When Cd$_{3}$MgTe$_{2}$Se$_{2}$ [Pm] is calculated with PET-OMAD-S (machine-learned potential) (remark: without LO-TO splitting), the highest phonon wavenumber at q = 0 (without LO–TO splitting) is 284 1/cm.

When ordered Al$_{0.75}$In$_{0.25}$ [I4/mmm] (+2% (001) biaxial strain, out-of-plane dimension fixed) is calculated with DFT-LDA (remark: without LO-TO splitting), the highest phonon wavenumber at q = 0 (without LO–TO splitting) is 232 1/cm.

When a 2D sheet of germanium telluride (GeTe) is calculated with GGA-PBEsol (remark: without LO-TO splitting), the highest phonon wavenumber at q = 0 (without LO–TO splitting) is 194 1/cm.

When InAlAsSb [R3m] is calculated with DFT-LDA (remark: without LO-TO splitting), the highest phonon wavenumber at q = 0 (without LO–TO splitting) is 352 1/cm.

We ran PBE+D3(BJ) on LiCuBr2 [P-4m2] (-1.5% biaxial strain in the (001) plane) (remark: without LO-TO splitting) and found that its highest phonon wavenumber at q = 0 (without LO–TO splitting) is 347 1/cm.

When ordered Sn$_{0.25}$Si$_{0.75}$ [P$\bar{4}$m2] ([110] axis strained uniaxially by +0.75%) is calculated with revPBE (remark: without LO-TO splitting), the highest phonon wavenumber at q = 0 (without LO–TO splitting) is 434 1/cm.

We ran CHGNet 0.3.0+D3(BJ) (machine-learned potential) on zirconium diselenide (ZrSe$_{2}$) [P$\bar{3}$m1] ([11$\bar{2}$0] axis strained uniaxially by -4.5%) (remark: without LO-TO splitting) and found that its highest phonon wavenumber at q = 0 (without LO–TO splitting) is 183 1/cm.

We ran GGA-PBE on zinc-blende gallium antimonide (remark: without LO-TO splitting) and found that its highest phonon wavenumber at q = 0 (without LO–TO splitting) is 212 1/cm. In the lab, GaSb (F-43m) shows a highest zone-centre phonon of 226 cm⁻¹ (by Raman scattering, on a bulk sample).

When a 2D sheet of gallium telluride (GaTe) (+0.75% equibiaxial in-plane strain) is calculated with MACE-MPA-0+D3(BJ) (machine-learned potential) (remark: without LO-TO splitting), the highest phonon wavenumber at q = 0 (without LO–TO splitting) is 246 1/cm.

We ran PET-MAD-S 1.6 (machine-learned potential) on MgCu$_{2}$ [Fd$\bar{3}$m] (remark: without LO-TO splitting) and found that its highest phonon wavenumber at q = 0 (without LO–TO splitting) is 306 1/cm.

We ran GGA-PBEsol on NbMoRu2 [P4/mmm] (remark: without LO-TO splitting) and found that its highest phonon wavenumber at q = 0 (without LO–TO splitting) is 210 1/cm.

When B2 MgRh is calculated with GGA-PBE (remark: without LO-TO splitting), the highest phonon wavenumber at q = 0 (without LO–TO splitting) is 273 1/cm.

We ran GGA-PBEsol on YScN$_{2}$ [P$\bar{3}$m1] (remark: without LO-TO splitting) and found that its highest phonon wavenumber at q = 0 (without LO–TO splitting) is 598 1/cm.

We ran r2SCAN meta-GGA on NiSb2 [Pnnm] (+0.8% biaxial strain in the (010) plane) (remark: without LO-TO splitting) and found that its highest phonon wavenumber at q = 0 (without LO–TO splitting) is 237 1/cm.

We ran r2SCAN meta-GGA on SnSi$_{11}$ [R3] (remark: without LO-TO splitting) and found that its highest phonon wavenumber at q = 0 (without LO–TO splitting) is 508 1/cm.

When ZrSi$_{5}$N$_{8}$ [F$\bar{4}$3m] is calculated with GGA-PBEsol (remark: without LO-TO splitting), the highest phonon wavenumber at q = 0 (without LO–TO splitting) is 1051 1/cm.

When silver copper sulfide (AgCuS) [Cmcm] ((001) biaxial strain, ε = +1.5%) is calculated with GGA-PBE (remark: without LO-TO splitting), the highest phonon wavenumber at q = 0 (without LO–TO splitting) is 308 1/cm.

When Cu$_{2}$AuIn [F$\bar{4}$3m] (at p = 4 GPa) is calculated with GGA-PBEsol (remark: without LO-TO splitting), the highest phonon wavenumber at q = 0 (without LO–TO splitting) is 177 1/cm.

We ran DFT-LDA on Sn$_{2}$CGe [P3m1] (remark: without LO-TO splitting) and found that its highest phonon wavenumber at q = 0 (without LO–TO splitting) is 534 1/cm.

When Ta$_{2}$W$_{3}$ [C2/m] is calculated with EAM (force field) (remark: without LO-TO splitting), the highest phonon wavenumber at q = 0 (without LO–TO splitting) is 202 1/cm.

When ordered Ga$_{0.25}$Al$_{0.75}$N [Pm] ((010) biaxial strain, ε = +1%) is calculated with GGA-PBEsol (remark: without LO-TO splitting), the highest phonon wavenumber at q = 0 (without LO–TO splitting) is 714 1/cm.

We ran DFT-LDA on GaBNAs [P-6m2] (+1% uniaxial strain along [11-20]) (remark: without LO-TO splitting) and found that its highest phonon wavenumber at q = 0 (without LO–TO splitting) is 918 1/cm.

We ran GGA-PBE on Mo$_{3}$Ni [Pm$\bar{3}$m] (remark: without LO-TO splitting) and found that its highest phonon wavenumber at q = 0 (without LO–TO splitting) is 256 1/cm.

When Sn4SSeTe2 [P2/m] is calculated with GGA-PBE (remark: without LO-TO splitting), the highest phonon wavenumber at q = 0 (without LO–TO splitting) is 144 1/cm.